* SrCa2F6 (P-3m1): revPBE+D3(BJ) hole effective mass (harmonic mean over directions) 2.622 m0
* Ni4Pt2Si3 (Amm2), +1% uniaxial strain along [010]: PBE d_max from Pt to its first coordination shell 2.438 Å, average lateral strain -0.458 %
* tetragonal ZnY₂Se₄ (I4̄2m): PET-OMAD-S (machine-learned potential) average volume per atom 25 Å^3/atom
* rhombohedral Bi₂PbSnO₆ (R3̄): MACE-MPA-0 (machine-learned potential) formation enthalpy -1.4 eV per atom
* HfSSe, sheet: LDA computed smallest valence-to-conduction band gap at the same k-point 1.488 eV
* rhombohedral InAl₃P₄ (R3m), -0.75% biaxial strain in the (10-10) plane: WC hole effective mass (harmonic mean over directions) 0.350 m0, elastic strain energy 1.181 meV/atom, mean in-plane normal stress in the tension-positive convention -1.164 GPa
* orthorhombic WTe₂ (Pmn2₁), +2% uniaxial strain along [010], other dimensions held: vdW-DF-C09 computed VBM–CBM gap 0.0 eV [observed: WTe2 (1T' monolayer, Pmn21): band gap = 0.06 eV (monolayer, film, doped, ARPES)]
* rhombohedral InGa₂Al₂Sb₅ (R3m): PET-MAD-S 1.6 (machine-learned potential) lowest zone-center optical phonon frequency (negative if imaginary) 30.34 1/cm
* rhombohedral BaSrTi₂O₆ (R3m): PBEsol average volume per atom 12 Å^3/atom
* tetragonal SrCaTi₂O₆ (P4mm), +3.6% biaxial strain in the (001) plane: PBEsol average volume per atom 12 Å^3/atom
* LiCo4Au2Cd (Pmmm): LDA density of electronic states g(E) within roughly 0.2 eV on either side of the Fermi level 1.222 states/eV per atom, electron spin polarization in an energy window around EF -74.27 %, maximum local spin moment 1.496 μB
* triclinic NaMnO₂ (P1̄), +1% uniaxial strain along [001], other dimensions held: HSE03 computed VBM–CBM gap 3.7 eV